DFT results

Compound	Symmetry	System	experiment	Method	Theoretical minimum direct band gap [eV]
PbAs2O6	P-31m, #162	-	-	HSE06@PBE	3.806
BN	Fmm2	+1% biaxial strain in the (010) plane	BN (hexagonal layered, P63/mmc): smallest direct gap = 6.36 eV (film, 300 K, photocurrent excitation spectroscopy)	GFN1-xTB (tight binding)	3.777
wurtzite ZnO	P63mc	+1.5% biaxial strain in the (0001) plane	unstrained ZnO (P63mc): band gap = 3.2 eV (bulk)	PBE	0.726
2H-AlN	-	-1% isotropic strain within the (0001) plane	unstrained AlN (adamantine, P63mc): band gap = 6.2 eV (300 K)	PBEsol	4.279